LiSbTe2 (R-3m) (-2% equibiaxial strain in (0001)) was studied in HSE06@PBE, where its calculated lowest direct band-gap energy E_dir equals 1.246 eV.
Within PET-OMAD-S (machine-learned potential), LiC6 (P6/mmm) (-3% biaxial strain in the (0001) plane) is found to have an average volume per atom of 7.9 Å3/atom.
Within DFT (LDA), GaIn3O6 (Cm) (+1.6% equibiaxial strain in (001)) (remark: doubtful) is found to have a m_h* (harmonic average over directions) of 1.536 m0.
molybdenum sulfide selenide (P-3m1) was studied in r2SCAN+D3(BJ), where its average volume per atom equals 19.1 Å3/atom.
Within PET-OMat-S (machine-learned potential), K2SeBr3I3 (R3m) (remark: without LO-TO splitting) is found to have a highest Γ-point phonon frequency of 194 cm⁻¹.
Within GFN1-xTB (tight binding), Ga6Al2NP7 (Pm) is found to have a Debye temperature derived from elastic moduli of 399.9 K.
NbIrCo2 (P4/mmm) was studied in DFT-PBEsol, where its electronic density of states near the Fermi level (within about 0.2 eV) equals 0.807 states/eV per atom and its average Fermi velocity equals 3.238 10⁵ m/s.
Cu3Au-type NiPt3 (-3.6% equibiaxial strain in (110)) was studied in SCAN, where its average volume per atom equals 13.7 Å3/atom.
Within DFT-PBE, CrMoN2 (Pmm2) is found to have an electronic density of states near the Fermi level (within about 0.2 eV) of 0.650 states/eV per atom and an average Fermi velocity of 3.436 10⁵ m/s.
MoTi2Al6 (C222) was studied in PET-OMat-S (machine-learned potential) (remark: without LO-TO splitting), where its highest Γ-point phonon frequency equals 344 cm⁻¹.
Within SevenNet-0 (machine-learned potential), HfZr2TaO8 (P-4m2) is found to have a ΔH_f of -3.16 eV per atom.
Al2Cu (P-3m1) (+2.4% equibiaxial strain in (0001)) was studied in EAM (force field), where its average volume per atom equals 14.3 Å3/atom. As measured, unstrained Al2Cu (I4/mcm) has a volume of 14.96 Å³/atom (diffraction).
Within PET-OMat-S (machine-learned potential), VTa2NbS8 (Pmmm) (-3% equibiaxial strain in (001)) is found to have an average volume per atom of 19.0 Å3/atom.
TiNbS3Se (P3m1) was studied in PBE+D3(BJ), where its average volume per atom equals 19.1 Å3/atom.
Within HSE06@PBE, InAlSb2 (R3m) (-3% uniaxial strain along [0001], other dimensions held) is found to have a calculated electronic band gap of 0.98 eV.
Within DFT-PBE, MgCdS2 (R-3m) (-0.75% equibiaxial strain in (0001)) is found to have an electron band mass of 0.29 m0.